B3LYP run on wurtzite boron phosphide finished: calculated band gap = 2.55 eV [measured: BP (zincblende, F-43m): band gap 2.1 eV (300 K)]
PBE run on D022 titanium trialuminide, under uniaxial strain of -0.8% in the [001] direction finished: calculated band gap = 0.00 eV [measured: unstrained TiAl3 (phase not stated): band gap 0 eV (metallic, no gap)]
HSE06 run on rock-salt yttrium nitride [Fm-3m] finished: calculated band gap = 1.07 eV [measured: band gap 1.5 eV]
GW (G₀W₀@PBEsol) run on O3-NaRhO2 [R-3m] finished: calculated band gap = 2.47 eV [measured: band gap 1.8 eV (298 K, UV-vis diffuse reflectance)]
GW (G₀W₀@PBEsol) run on halite (sodium chloride), 8 GPa finished: calculated band gap = 8.87 eV [measured: NaCl (rock salt, Fm-3m) at ambient pressure: band gap 8.75 eV (mostly low-temperature values)]
GW (G₀W₀@PBE) run on zinc-blende CdTe [F-43m] finished: calculated band gap = 1.45 eV [measured: band gap 1.5 eV (sphalerite, at Γ)]
B3LYP run on half-Heusler YNiSb, 1.5 GPa finished: calculated band gap = 0.96 eV
PBEsol run on hexagonal close-packed osmium, applied [0001]–[1-100] shear of +2.25% finished: calculated band gap = 0.00 eV [measured: unstrained Os (P63/mmc): band gap 0 eV (a metal, no gap)]
PBEsol run on CdS [P63mc], on the lattice of CdSe finished: calculated band gap = 0.79 eV [measured: unstrained CdS (wurtzite, P63mc): band gap 2.42 eV (at Γ)]
MS2 run on hexagonal hafnium carbide HfC2 [P6/mmm] finished: calculated band gap = 0.00 eV
PBE0 run on half-Heusler yttrium platinum antimonide finished: calculated band gap = 1.43 eV [measured: band gap 0.16 eV (high-temperature resistivity)]
r2SCAN+rVV10 run on alpha-tin [Fd-3m], ε_biax = +2.4% in the (111) plane finished: calculated band gap = 0.00 eV [measured: unstrained Sn (α, Fd-3m): band gap 0.0 eV (0 K)]